| crystal | symmetry | case | functional | remark | result | expt. |
|---|---|---|---|---|---|---|
| MgCrPBr | Pmm2 | - | GGA-PBEsol | - | a-axis lattice constant 3.823 Å; b 4.390 Å; lattice constant c 5.806 Å; D<sub>calc</sub> 3.189 g/cm³; mean NN distance 2.438 Å; shortest Mg nearest-neighbour distance 2.456 Å | - |
| ErNbInC | P63mc | - | GGA-PBE | - | E<sub>form</sub> -0.44 eV per atom | - |
| α-Sn | Fd-3m | +1.6% uniaxial strain along [001], other dimensions held | GGA-PBE | - | mean NN distance 2.898 Å; shortest Sn nearest-neighbour distance 2.898 Å; largest Sn–ligand distance in the first coordination shell 2.898 Å | - |
| KBaFe<sub>4</sub>As<sub>4</sub> | C2/m | - | GGA-PBEsol | - | cell volume per atom 19.0 Å3/atom | - |
| Sc<sub>2</sub>InN<sub>3</sub> | P-3m1 | - | PET-OMat-S (machine-learned potential) | - | bulk elastic modulus 180 GPa | - |
| Hf2ZrTiO8 | P-42m | -1.5% biaxial strain in the (001) plane | LDA+U | - | calculated electronic band gap 3.61 eV | - |
| NbAs | I4<sub>1</sub>md | +2.4% biaxial strain in the (001) plane | GGA-PBEsol | - | a-axis lattice constant 3.524 Å; lattice constant c 11.32 Å; D<sub>calc</sub> 7.930 g/cm³; mean NN distance 2.617 Å; shortest Nb nearest-neighbour distance 2.617 Å; largest Nb–ligand distance in the first coordination shell 2.647 Å | unstrained NbAs (NbAs type, I41md): a = 3.452, c = 11.68 Å; unstrained NbAs (tetragonal, I41md): density 7.93 g/cm³ |
| Cd<sub>2</sub>TiSnO<sub>6</sub> | R3 | +1.6% biaxial strain in the (0001) plane | r2SCAN meta-GGA | doubtful | energy difference ΔE with respect to the unstrained lattice 6.272 meV atom⁻¹ | - |
| SrSnO<sub>3</sub> | R-3 | -1% uniaxial strain along [0001] | HSE06@PBE | - | calculated electronic band gap 4.47 eV | unstrained SrSnO3 (Pnma): band gap 3.93 eV |
| PdAu4Cu3Sn4 | C2/m | at 3 GPa | r2SCAN meta-GGA | - | cell volume per atom 17.8 Å3/atom | - |
| Pd2GeSi | Pmn21 | - | PET-OMat-S (machine-learned potential) | - | cell volume per atom 15.8 Å3/atom | - |
| ordered Ge<sub>0.625</sub>Sn<sub>0.375</sub> | P3m1 | -3% biaxial strain in the (11-20) plane | PBE+D3 | - | cell volume per atom 27.1 Å3/atom | - |
| ScPb2NbO6 | Pmm2 | -1.6% uniaxial strain along [010] | GGA-PBE | - | calculated smallest direct gap 2.345 eV | unstrained ScPb2NbO6 (alloy, Pm-3m): band gap 3.2 eV (optical absorption edge) |
| LaOBiS2 | - | sheet, +2% biaxial strain in its plane | HSE06@PBE | - | calculated electronic band gap 1.37 eV | - |
| Ta<sub>3</sub>SbO<sub>10</sub> | Pm | +0.8% uniaxial strain along [100] | GGA-PBEsol | - | a-axis lattice constant 5.326 Å; b 3.539 Å; lattice constant c 12.39 Å; D<sub>calc</sub> 5.861 g/cm³; mean NN distance 1.880 Å; shortest O nearest-neighbour distance 1.823 Å | - |
| LiZn | Fd-3m | - | DFT-LDA | - | a-axis lattice constant 5.949 Å; D<sub>calc</sub> 4.564 g/cm³; mean NN distance 2.576 Å; shortest interatomic distance involving Zn 2.576 Å | a = 6.221 Å (NaTl type (B32)) |